Computed values

formula & symmetry & case & theory & remark & result & experiment \\
\hline
orthorhombic AgNbO3 (silver niobate) & Cmcm, No. 63 & uniaxial strain ∥ [001]: -0.5% & GGA-PBEsol & - & calculated band gap 0.86 eV & unstrained AgNbO3 (Pbcm): band gap 2.8 eV (polycrystal, UV-vis absorption) \\
orthorhombic TiSiO4 (titanium orthosilicate) & Pmma, No. 51 & +1.5% equibiaxial strain in (001) & GGA-PBE & doubtful & hole mass (harmonic mean over directions) 1.347 m_e & - \\